r2SCAN predicts that D022 titanium trialuminide has an enthalpy of formation of -0.44 eV atom⁻¹. Experiment gives it a formation enthalpy of -146.4 kJ/mol (DO22, 298 K).
PBE predicts that InAlO₃ (indium aluminum oxide) [No. 12] has an average electron effective mass of 0.24 m₀.
MACE-MPA-0 (machine-learned potential) predicts that ScPb₂TaO₆ (scandium lead tantalum oxide) [No. 25] (remark: without LO-TO splitting) has a maximum zone-center phonon frequency (no LO-TO splitting) of 704 cm^-1. Experimentally, ScPb2TaO6 (Fm-3m) has a highest zone-centre phonon of 823 cm⁻¹ (single crystal, Raman scattering).
PBE gives magnesium oxide (MgO) [No. 216] a volume of 12.3 Å³/atom. In the lab, MgO (Fm-3m) shows a volume of 9.34 Å³/atom (296 K, diffraction).
LDA gives AuFe [R-3m] a volume of 14.3 Å³/atom.
HSE06@PBE gives trigonal antimony triiodide (ε_biax = +1% in the (0001) plane) a calculated energy gap of 2.56 eV. Experiment gives unstrained SbI3 (R-3) a band gap of 2.1 eV (single crystal, 295 K, optical absorption).
PBEsol gives MnFeCoAl intermetallic [No. 216] a volume of 11.1 Å³/atom.
PBE predicts that scandium aluminate (ScAlO₃) [No. 12] (-3% [010] uniaxial strain, lateral dimensions fixed) has a calculated energy gap of 3.91 eV.